Calculated properties

hybrid DFT (HSE06) gives Be3H4F2 [No. 5] a calculated band gap E_g of 6.41 eV.
DFT (r2SCAN) gives Hf3Mn2 [No. 139] a bulk modulus of 84 GPa.
When FeAsO4 (monoclinic, P21/c) is measured, the density is 4.32 g/cm³ (single crystal, specific gravity). DFT (PBE) gives ferric arsenate [No. 152] a crystal density of 3.36 g cm⁻³, an E_compound − E_competing phases of -47 meV atom⁻¹ and a cohesion energy of 4.60 eV per atom.
r2SCAN+U, with Yb³⁺ and U = 5 eV predicts that YbDS [No. 12] (U: 5, valence: 3) has a r2SCAN+U energy of the highest occupied 4f state of -2.7 eV and an energy position of the first unoccupied 4f state from r²SCAN+U of 3.3 eV.
Experimentally, WIr (Pmma) has a volume of 14.78 Å³/atom (diffraction). DFT (PBE) predicts that B19 WIr [Pmma] has a volume of 15.2 A^3/atom.
DFT (PBEsol) gives ZrAl [No. 166] a volume of 18.7 A^3/atom.
In experiments on Ba(OH)2(H2O) (phase not stated), the formation enthalpy is -298.4 kcal/mol (298 K). r2SCAN+rVV10 gives Ba(OH)2·H2O [Pmc21] an E_f of -1.64 eV per atom.
diffusion Monte Carlo on cohesion (with LDA's fixed nodes) predicts that KSeO3 [No. 150] has a DMC cohesive energy of 3.42 eV per atom.
DD-r2SCANH gives Li6TiO5 [No. 107] an offset of the lowest direct gap above the band gap computed with DD-r²SCANH of 0.43 eV.
r2SCANh predicts that LiBi2SbO6 [No. 146] has an E_f of -1.52 eV per atom.
r2SCAN+U gives CeTh2O6 [No. 164] a crystal density of 9.06 g cm⁻³ and an E_compound − E_competing phases of 7 meV atom⁻¹.
hybrid DFT (HSE06) gives RbSbAsF7 [No. 1] a calculated band gap E_g of 5.84 eV.
Measurements on MnTiO3 (R-3) find a volume of 10.89 Å³/atom (diffraction). r2SCAN+U predicts that manganese(II) titanate-I has a volume of 10.9 A^3/atom.
G0W0 with the Bethe-Salpeter equation (from r2SCAN) predicts that lithium perchlorate [No. 62] has a calculated E_g^opt (G0W0+BSE) of 8.09 eV, a lowest direct exciton energy (G0W0+BSE) of 8.13 eV and a calculated E_b of the optical-gap exciton of 2.41 eV.
r2SCAN+U gives NaV2O4 [No. 62] a max. atomic moment of 1.46 Bohr magnetons, a magnetisation μ_0M of 0.49 T and an energy of the lowest non-ferromagnetic order relative to the ferromagnetic state of 15 meV per magnetic atom.
DFT (r2SCAN) predicts that Sc12Co4Ru3 [No. 71] has an E_f of -0.20 eV per atom.